DFT results

| Compound | Space group | System | Functional | Remark | Result | measured |
|---|---|---|---|---|---|---|
| Ba3Sr3As2P4 | P-62m | Ba migration by the vacancy mechanism, charge: 2, path: the easiest | r2SCAN+rVV10 on a learned potential's paths | - | E_mig 1.14 eV | - |
| lanthanum gallium nitride La2GaN3 | No. 15 | (10-1) surface, LaGa termination above LaN2, from the bulk band edges | HSE06 | - | valence band maximum below the vacuum level 3.7 eV | - |
| strontium aluminum oxide Sr3Al2O6 | No. 139 | - | r2SCAN | - | hull distance 43 meV atom⁻¹; cohesive energy per atom 5.86 eV/atom; crystallographic density D_x 4.83 g/cm3 | - |
| barium bismuth indium sulfide Ba2BiInS5 | No. 36 | V(Bi), in the growth regime where the defect forms most readily | r2SCAN+rVV10 with HSE06 band edges | further charges may be stable | defect formation energy ΔH_D,q (q = +3, E_F = E_V) 0.09 eV; defect formation energy ΔH_D,q (q = +2, E_F = E_V) 0.53 eV; defect formation energy ΔH_D,q (q = +1, E_F = E_V) 0.76 eV; defect formation energy ΔH_D,q (q = -1, E_F = E_V) 2.84 eV; defect formation energy ΔH_D,q (q = -3, E_F = E_V) 4.90 eV | - |
| WMoF6 | R-3 | (01-12) surface, ending in 2 F over 2 F and WMo, from the bulk band edges | HSE06 | - | E_vac − E_CBM 4.5 eV | - |
| HfTe3 | P21/m | dilute Cu solute | r2SCAN+rVV10 | it replaces Te; with a chemical potential of -0.03 eV for the replaced atom | solution energy relative to the elemental solute 0.54 eV | - |
| P4ON6 | No. 58 | O(N), 8h position, fractional coordinates 0.18, 0.88, 0.3, at the chemical potentials of the compound's decomposition products | r2SCAN with HSE06 band edges | - | defect formation energy ΔH_D,q (q = +1, E_F = E_V) -1.81 eV; defect formation energy ΔH_D,q (q = 0, E_F = E_V) 2.15 eV; defect formation energy ΔH_D,q (q = -1, E_F = E_V) 4.96 eV | - |
| Ca3SiO | No. 74 | Ho(Ca), 4e site (0, 0.25, 0.04) | HSE06 | 4f levels left out | (+1/0) thermodynamic transition level above the valence band edge 0.59 eV; (+1/0) thermodynamic transition level below the conduction band edge 0.00 eV | - |
| alpha-MgH2 | P42/mnm | (101) surface, ending in H over Mg, from the bulk band edges | r2SCAN | - | valence band maximum below the vacuum level 6.4 eV | - |
| Ta2GaC MAX phase(10-11) | No. 194 | C termination above Ga and, on the other side, Ga termination above Ta | r2SCAN | - | average surface energy of the two slab faces 2.37 J/m2; mean tensile surface stress τ (in-plane average) 1.6 N/m | - |
| Y0.75Ca0.25TiO3 | No. 62 | random solid solution | r2SCAN+U | - | volume 12 A^3/atom | - |
| intermetallic Ba2Sn | No. 62 | C(Sn), in the growth regime where the defect forms most readily | r2SCAN with HSE06 band edges | - | formation energy (E_F = E_g/2) 2.58 eV | - |
| Rb2GeS3 | C2/m | (11-1) surface, ending in Rb over S, from the bulk band edges | r2SCAN+rVV10 | - | valence band maximum below the vacuum level 4.8 eV | - |
| gallium aluminum oxide GaAlO3 | No. 155 | F(O), Wyckoff position 9d at (0.32, 0, 0), chemical potential limit that minimizes the defect formation energy | r2SCAN with HSE06 band edges | further charges may be stable | formation energy (E_F = E_g/2) 0.05 eV | - |
| fcc La(110) | No. 225 | a half layer of La termination above La | r2SCAN | - | work function Φ 2.9 eV | La (P63/mmc): work function 3.5 eV (photoelectric measurement) |
| DyMoO4Cl(001) | No. 12 | Cl termination above Dy, 2 O, O and Mo, from the bulk band edges | HSE06 | 4f levels left out | E_vac − E_CBM 5.8 eV | - |
| CsTbZnSe3 | Cmcm | Al on Zn's site | r2SCAN+rVV10 with HSE06 band edges | further charges may be stable; 4f levels left out | (+1/-1) thermodynamic transition level above the valence band edge 2.83 eV; (+1/-1) thermodynamic transition level below the conduction band edge 0.15 eV | - |
| Sr2Cu2CoO2S2(103) | No. 139 | a half layer of OS2 termination above Cu | r2SCAN | - | surface energy 0.8 J/m2 | - |
| intermetallic SrPtIn4(100) | No. 63 | SrPtIn4 termination above SrPtIn4 | r2SCAN | - | surface energy 0.8 J/m2 | - |
| Sr10(PO4)6S(01-11) | No. 147 | O termination above Sr and O | r2SCAN | - | filled surface-state position with respect to the VB maximum 0.23 eV; E_CBM − E_SS (lowest unoccupied surface state) 0.60 eV; isotropic part of the surface stress tensor (positive for tension) -0.1 N/m | - |
| magnesium zinc sulfide Mg2ZnS3 | No. 9 | - | r2SCAN with HSE06 band edges | - | Fermi-level limit for hole doping measured upward from the top of the valence band 0.28 eV; n-type Fermi-level limit below the conduction band edge 0.12 eV | - |
| B8 MgTe | - | Cu(Mg) | r2SCAN+rVV10 with HSE06 band edges | further charges may be stable | (0/-1) thermodynamic transition level above the valence band edge 0.69 eV; (0/-1) thermodynamic transition level below the conduction band edge 0.82 eV | - |
| La3BO3N2(101) | No. 62 | LaN termination above O, from the bulk band edges | r2SCAN | - | valence band maximum below the vacuum level 3.5 eV | - |
| zirconium platinum antimonide Zr6PtSb2 | No. 189 | (0001) surface, Zr3Sb2 termination above Zr3Pt and, on the other side, Zr3Pt termination above Zr3Sb2 | r2SCAN | - | average surface energy of the two slab faces 1.78 J/m2; mean tensile surface stress τ (in-plane average) 1.4 N/m | - |